1T-MnLi2O2, ε_[0001] = +0.5%, uniaxial | GGA-PBEsol (remark: without LO-TO splitting) | ω_max(Γ) 570 cm-1
BiAg2S3 [P2_1/c] | GGA-PBEsol | ΔH_f -0.15 eV atom⁻¹
CuPt-ordered InAlP2 [R3m] | GW (G₀W₀@PBEsol) | calculated smallest valence-to-conduction band gap at the same k-point 2.334 eV [measured: In0.5Al0.5P (zincblende random alloy, F-43m): smallest direct gap = 2.6 eV (film, low-temperature optical absorption)]
AgLaO2 [R-3m] | PBE+D3 | ΔH_f -2.22 eV atom⁻¹
Pt2HgS3 [P-3m1] | MACE-MPA-0 (machine-learned potential) | wavenumber of the lowest-lying optical phonon at the Brillouin zone centre (negative if imaginary) 50.24 cm-1
GeC (germanium carbide), 2D form, +0.8% uniaxial strain along the shortest lattice vector | revPBE+D3(BJ) | electron affinity 2.58 eV
Cu3AgTa2 [P3m1] | r²SCAN | volume per atom 15.1 Å³ per atom
Zn3Sb2 [Pn-3m] | r²SCAN | volume per atom 24.8 Å³ per atom
fluorite-type CoSi2 [Fm-3m] | DFT-LDA | volume per atom 12.3 Å³ per atom [measured: volume = 12.87 Å³/atom (diffraction)]
WZrBi2O8 [C2], (010) in-plane biaxial strain of +1.2% | GGA-PBEsol | longest Zr–neighbour distance in the first coordination sphere 2.279 Å | lattice strain Δd/d_0 of the (010) planes -1.078 %
HfGe2SiO8 [C2] | RPBE (remark: doubtful: it includes the strain energy of another functional's geometry) | ΔH_f -2.10 eV atom⁻¹
ordered InP0.5As0.5 [P-4m2] | GGA-PBE | ΔH_f -0.23 eV atom⁻¹
TiSiC2 [P6_3mc] | GLLB-SC | electron effective mass m* 0.47 mₑ
InAl2Sb2As [P3m1], at 6 GPa | r²SCAN | cell length a 4.230 Å | cell parameter along the c axis 10.33 Å | ρ_calc 5.054 g/cm^3 | avg. NN distance r_NN 2.524 Å | average distance from the Al site to its 4 nearest neighbors 2.569 Å
PdO2 (palladium(IV) oxide) [P4_2/mnm] | GGA-PBEsol | density of states N(E) averaged over approximately E_F ± 0.2 eV 0.820 states/eV per atom
Cs2CdHgCl6 [Fm-3m] | PBE+SOC (remark: doubtful) | harmonic average of the effective mass of holes over crystal directions 0.601 mₑ
Pb3Sn2S5 [C2/m], +2.25% shear strain between [100] and [010] | GGA-PBEsol | strain energy per atom 0.730 meV atom⁻¹ | shear stress τ 0.425 GPa
CuAu-ordered Ga0.5Al0.5N, (001) in-plane biaxial strain of +1% | MACE-MPA-0+D3(BJ) (machine-learned potential) | wavenumber of the lowest-lying optical phonon at the Brillouin zone centre (negative if imaginary) 247.3 cm-1
IrCu [Pm-3m] | WC (remark: doubtful: it includes the strain energy of another functional's geometry) | relative energy E_rel vs. the CuPt-type polymorph 200.4 meV atom⁻¹
ordered Sn0.25Ge0.75S0.25Se0.75 [Pm], at a pressure of 4 GPa | GW (G₀W₀@PBE) | calculated smallest valence-to-conduction band gap at the same k-point 0.978 eV
Ni5V3C2 [P4/mbm] | GGA-PBE | ΔH_f 0.14 eV atom⁻¹
CSi11 [P3m1] | GFN1-xTB (tight binding) | calculated band gap 0.15 eV
HfZrO4 [P2/c] | GGA-PBEsol | average distance from the Zr site to its 6 nearest neighbors 2.091 Å
ScSbSe2Te2 [P-6m2] | rev-vdW-DF2 | ΔH_f -0.55 eV atom⁻¹
γ-trisilicon tetranitride, at a pressure of 3 GPa | GGA-PBEsol | static relative permittivity 12.3 [measured: Si3N4 (amorphous) at ambient pressure: static permittivity = 7.2 (298 K)]
cubic K2TeCl6 [Fm-3m] | GGA-PBEsol | volume per atom 28.4 Å³ per atom [measured: volume = 28.96 Å³/atom (diffraction)]
VTaS5 [I4mm], at a pressure of 3 GPa | PET-OMat-S (machine-learned potential) | volume per atom 30.1 Å³ per atom
LuAlN2 [P4/mmm] | MACE-MPA-0 (machine-learned potential) | volume per atom 11.3 Å³ per atom
Al4NiCo2Ir [Pmm2] | DFT-LDA | magnetic moment per atom 0.00 μB/atom
AlV6Sb [Pm-3] | GGA-PBE | density of states N(E) averaged over approximately E_F ± 0.2 eV 1.512 states/eV per atom
AlSc2LaN4 [P2/m] | GGA-PBE | electron effective mass m* 0.27 mₑ
ordered PdGe0.25Si0.75 [Pm] | PET-OMat-S (machine-learned potential) | compression modulus 137 GPa